Computed values

PtSe2 (platinum diselenide) in P63/mmc by rev-vdW-DF2 → V/N 20.8 Å3/atom; vs measured: PtSe2 (P-3m1): volume = 20.18 Å³/atom (diffraction)
RhNi in I41/amd by r2SCAN+rVV10 → density of states within about 0.2 eV of the Fermi energy 1.554 states/eV per atom, mean Fermi velocity ⟨vF⟩ 2.644 10⁵ m/s
UTi2 in Fd-3m by HSE06 hybrid DFT (remark: doubtful: it includes the strain energy of another functional's geometry) → formation energy 0.46 eV/atom
Fe2Co3Ge in P-3m1 by BEEF-vdW → V/N 11.8 Å3/atom
CsTlZn2P2 in P-3m1 by DFT-LDA → formation energy -0.24 eV/atom
Sn4ZnSeTe4 in R3m by GGA-PBEsol → calculated density 6.597 g/cm³, average distance from each atom to its closest neighbor 2.977 angstrom, cell parameter a 4.322 angstrom, c 52.73 angstrom, Sn-site bond length averaged over the 6 nearest neighbours 3.106 angstrom
Cd5ZnS4Te2 in P3m1 by HSE06 hybrid DFT → calculated direct band gap 0.758 eV, harmonic mean of the directional hole effective masses 0.328 m₀
Mg6TeSe5 in C2/m by GGA-PBEsol → calculated density 4.374 g/cm³, average distance from each atom to its closest neighbor 2.726 angstrom, cell parameter a 20.30 angstrom, lattice parameter b 3.911 angstrom, c 6.777 angstrom, angle between the a and c axes of the conventional cell 109.5 °
TiNiAl6 in C2 by r2SCAN meta-GGA → density of states within about 0.4 eV of the Fermi energy 0.386 states/eV per atom, total energy with respect to the C2/m configuration with 50% unlike-atom pairs -23.22 meV/atom
NbAl5 in R32 by HSEsol → calculated band-gap energy 0.00 eV
Cd3GeS3Te in Amm2, -1.5% biaxial strain in the (001) plane by HLE17 → harmonic mean of the directional hole effective masses 0.799 m₀
PbVO2H in P4/mmm by r2SCAN meta-GGA → largest on-site spin moment 1.701 Bohr magnetons
Sr2Ni3Ag4 in Fmmm by MACE-MPA-0 (machine-learned potential) → V/N 19.3 Å3/atom
tetragonal silicon disulfide in I-42d, at 1.5 GPa by GGA-PBEsol → V/N 20.6 Å3/atom; vs measured: SiS2 (I-42d) at ambient pressure: volume = 21.34 Å³/atom (diffraction)
CdI2 (cadmium iodide), free-standing 2D crystal by MS2 → harmonic mean of the directional hole effective masses 0.898 m₀
MnCr in P4/nmm by MEAM (force field) → V/N 12.2 Å3/atom
BeHgGe2As4 in I-42m by WC → formation energy -0.03 eV/atom
NaNCO in R3m by HSE06 hybrid DFT → calculated band-gap energy 5.93 eV
GeSb6S10 in R-3m, -3% biaxial strain in the (0001) plane by r2SCAN+rVV10 → calculated band-gap energy 0.61 eV
AuAgS4 in P2/c, +3% biaxial strain in the (001) plane, other dimensions held by HSE06 hybrid DFT (remark: doubtful: two programs disagree under PBEsol) → total energy per atom referenced to zero strain 8.227 meV/atom
HfAgF6 in I4/mmm by GGA-PBEsol → V/N 18.2 Å3/atom
Ni7Ge2Si2 in P3m1 by r2SCAN meta-GGA → cell parameter a 3.889 angstrom, c 9.837 angstrom, calculated density 7.891 g/cm³, average distance from each atom to its closest neighbor 2.311 angstrom, min. Ge–1NN distance 2.246 angstrom, longest Ge–neighbour distance in the first coordination sphere 2.615 angstrom
Ga2NP in Cm by DFT-LDA → V/N 15.1 Å3/atom
C10H14N4NiO10 in P-1 by rVV10 → longest C–neighbour distance in the first coordination sphere 1.506 angstrom